formula	symmetry	system	functional	remark	result	measured
AlB2-type hafnium diboride	P6/mmm, no. 191	at p = 10 GPa	DFT-PBEsol	-	a 3.093 angstrom; unit cell dimension c 3.409 angstrom; density ρ 11.76 g/cm³; avg. NN distance rNN 2.014 angstrom; minimum distance from B to its nearest neighbors 1.786 angstrom; longest B bond length in the first coordination shell 1.786 angstrom	HfB2 (P6/mmm) at ambient pressure: density = 11.2 g/cm³ (ceramic, bulk density); HfB2 (ZrB2 type, hexagonal, P6/mmm) at ambient pressure: a = 3.141, c = 3.47 Å (X-ray diffraction)
cubic BAs	F-43m	+1.2% biaxial strain in the (001) plane	DFT-r2SCAN	-	theoretical VBM–CBM gap 1.12 eV	unstrained BAs (zincblende, F-43m): band gap = 1.82 eV
hcp Mg	P63/mmc	-	DFT-r2SCAN	-	phonon resistivity ρph perpendicular to c at T = 300 K 4.330 micro-ohm cm; ρph(300 K) along c 3.863 micro-ohm cm; electron-phonon coupling constant λ 0.229; electron mean free path λ (300 K) 26.89 nm	resistivity = 4.48 μΩ cm (hcp, in the basal plane, 298 K), resistivity = 3.78 μΩ cm (single crystal, along c, at normal temperature), electron–phonon coupling constant = 0.35
B2 MgAg	Pm-3m	at 10 GPa	PET-OMAD-S (machine-learned potential)	-	volume 15.8 A^3/atom	MgAg (Pm-3m) at ambient pressure: volume = 18.16 Å³/atom (diffraction)
TaP	P63/mmc	on the lattice of VP	DFT-PBEsol	-	density of states within about 0.2 eV of the Fermi energy 0.302 states/eV per atom; intraband plasma frequency ωp (isotropic average) 4.032 eV; ab-plane unscreened plasma frequency 3.972 eV; free-carrier plasma energy in the c direction 4.149 eV; direction-averaged ρλ 16.59 10⁻¹⁶ Ω m²; ρλ figure of merit for basal-plane transport 16.66 10⁻¹⁶ Ω m²	-
Al₃Ag	R3̄m, no. 166	-	DFT-PBEsol	-	θD from elastic constants 351.5 K	-
Nb₃HfB₈	P6/mmm, no. 191	-	DFT-PBEsol	-	density of states within about 0.4 eV of the Fermi energy 0.288 states/eV per atom; shear modulus (VRH average) 228.2 GPa; VRH-averaged elastic modulus E 543.5 GPa; C11 620.4 GPa; C12 108.3 GPa; C13 181.9 GPa	-
Cd₂SSe	P4̄m2, no. 115	-	WC	-	electron effective mass 0.07 m_0	-
TaNbB2	P4/mmm	-	optB88-vdW	-	volume 12.3 A^3/atom	-
zinc-blende aluminum arsenide	-	+1% strain applied along the [001] axis	GFN1-xTB (tight binding)	-	volume 21.8 A^3/atom	unstrained AlAs (F-43m): volume = 22.67 Å³/atom (diffraction)
ZnBa	Pm3̄m, no. 221	-	DFT-PBEsol	doubtful	mean linear expansion coefficient α at 300 K 19.59 ppm/°C	-
GaSc₂N₃	I4/mmm, no. 139	-	DFT-PBEsol	-	a 3.121 angstrom; unit cell dimension c 13.13 angstrom; density ρ 5.233 g/cm³; avg. NN distance rNN 2.151 angstrom	-
Ga₂Nb	P6/mmm, no. 191	-	DFT-PBE	-	density of states within about 0.2 eV of the Fermi energy 0.544 states/eV per atom; average band velocity magnitude at EF 4.359 10⁵ m/s	-
rock-salt titanium carbide	Fm3̄m, no. 225	-	DFT-PBE	-	density of states within about 0.4 eV of the Fermi energy 0.163 states/eV per atom	-
beta-Sn	I41/amd	-2.4% biaxial strain in the (001) plane	DFT-PBEsol	without LO-TO splitting	highest optical phonon frequency at Γ 150 1/cm	unstrained Sn (β-Sn, I41/amd): highest zone-centre phonon = 132.5 cm⁻¹ (Γ5 mode, neutron scattering)
NaTiSe2	R-3m	-	DFT (LDA)	-	magnetic moment per atom 0.00 μB per atom	-